Pb7GeTe8 [Fm-3m] | derived from perturbation theory for the dielectric response (r²SCAN) | maximum principal refractive index n_max: 5.13 | mean Born effective charge Z* of lead: 5.91 e
LaRuIrB₂ [F222, no. 22] | r²SCAN, with independent particles | film k at 365 nm: 2.49 | index of refraction of the film at 365 nm: 2.96
Mo₂Pt [Cmcm, no. 63], (111) facet | DFT-r2SCAN | vacuum work function: 4.0 eV
pyrite-type manganese ditelluride [Pa3̄, no. 205] | r²SCAN+rVV10 | largest atomic magnetic moment: 4.36 μ_B | magnetic polarization J: 0.00 T | ferromagnetic stabilization energy relative to the lowest competing magnetic order: -110 meV per magnetic atom; vs expt.: ordered moment 5 μB (pyrite, for Mn)
aluminum monosulfide (AlS) [Pnnm, no. 58] | DFT-r2SCAN | theoretical min. direct gap: 2.37 eV
RbNi₂P₂ [I4/mmm, no. 139] | DFT-r2SCAN | E_form: -0.6 eV atom⁻¹
TiTe₅ [Cmcm, no. 63] | r²SCAN+rVV10 | E_form: -0.4 eV atom⁻¹
AlSbTe [Pnma, no. 62] | rev-vdW-DF2 | mean atomic volume: 31 Å3/atom
nickel metavanadate (NiV₂O₆) [C2/c, no. 15], (310) facet | r²SCAN+U | surface energy σ: 0.6 J m-2
PaBeCSb [P4/nmm, no. 129] | DFT-HSE06 | theoretical min. direct gap: 0.34 eV
LiAuGe₂Cl₆ [R3̄, no. 148] | DD-r²SCANH with spin-orbit coupling | bandgap difference (lowest direct − fundamental, DD-r2SCANH): 0.00 eV
Ba₇SrCaSi₁₂O₁₅(CN₂)₆N₈ [P1, no. 1] | PBE0 | theoretical electronic band gap: 5.7 eV
Cu(CO)(BF₄) [R3m, no. 160], (112̄0) facet | DFT-r2SCAN | surface energy σ: 0.1 J m-2
Li5MgZnAs3 [P3m1] | DFT-r2SCAN | high-frequency dielectric constant ε_∞ (r2SCAN): 8.23
Ca₃YO₄ [I4/mmm, no. 139], wavelength: 633, thickness: 10 | DFT-PBEsol | minimum ħω_p over polarizations: 3.74 eV | second-largest principal plasma energy ħω_p as a fraction of the largest: 1 | width of the transparency window above the lowest plasmon: 2.74 eV | reflectance (633 nm): 67 % | localised surface plasmon Q factor (−ε_1/ε_2) for 633 nm light: 2.30 | CIE L*: 54
BaWNF5 [Pmn21] | DFT-HSE06 (remark: without LO-TO splitting) | highest optical phonon frequency at Γ: 1019 1/cm
ZnInPTe [R3m, no. 160] | r²SCANh | mean atomic volume: 27 Å3/atom
YMg₅Al₉C₁₀ [Cm, no. 8] | r²SCANh | theoretical electronic band gap: 2.2 eV
BaLaSe2 [R-3m] | DFT-PBEsol | shear modulus: 30 GPa | E: 77 GPa
Ti₂Sn₃O₁₀ [Cmm2, no. 35] | DFT-HSE06 | E_form: -2.3 eV atom⁻¹
V2C [P-3m1] | DFT-r2SCAN | mean atomic volume: 11 Å3/atom; vs expt.: V2C (Pbcn): volume 10.99 Å³/atom (diffraction)
InAlTe₃ [Cc, no. 9] | r²SCANh | electronic dielectric constant: 7.52 | frequency of the softest optical mode at the Brillouin-zone center: 36 1/cm | highest Γ-point phonon frequency including LO–TO splitting: 350 1/cm
HfZr₂TiPt₄ [Pm, no. 6] | DFT-r2SCAN | magnetic moment: 0.0 μB/atom
Cs₂PbGe [I4̄2d, no. 122] | DFT-HSE06 | theoretical min. direct gap: 1.12 eV | theoretical fundamental gap including spin–orbit effects: 1.02 eV
In2Si2O7 [P41212], wavelength: 248, thickness: 2000, diameter: 80, bias: 5, gap: HSE06, bands: semilocal | a photodiode's simulation (drift-diffusion, with HSE06's gap and AMSET on r²SCAN's bands) | photodetector bandwidth: 1.34 GHz | QE (λ = 248 nm): 88 % | bandwidth-efficiency product: 1.19 GHz | J_sat: 311.4 A/cm²
La₂Pd₁₁Ga₃Th₄O₁₀ [I4/mmm, no. 139] | DFT-r2SCAN | bulk modulus B: 149 GPa
In4Te2S [Pnnm], temperature: 600, bands: hse06, carriers: holes, doping: 19 | perturbation theory (r²SCAN) | AMSET input high-frequency relative permittivity: 15.0
Zr₅CuAlTe₂ [Cmc2₁, no. 36] | r²SCAN+rVV10 (remark: the magnetic order is undecided) | magnetic moment: 0.1 μB/atom
double perovskite LiSr₂ReO₆ [I4/m, no. 87] | r²SCAN with the gap of HSE06, with independent particles | film k at 248 nm: 1.51 | index of refraction of the film at 248 nm: 2.22
CaV₄O₁₀ [Pmm2, no. 25] | DFT-HSE06 | MFP below which phonons contribute 50% of κ_lat at room temperature (HSE06, BTE): 13.4 nm | four-phonon scattering fraction for heat-carrying phonons at room temperature (BTE, HSE06): 16.8 %
boron nitride (BN) [Imm2, no. 44] | a fit to the RPA's screening (on r²SCAN's bands) | inverse range of the dielectric screening: 1.33 Å⁻¹
MgRhGe [P4/nmm, no. 129] | DFT-r2SCAN | shear modulus: 46 GPa | E: 121 GPa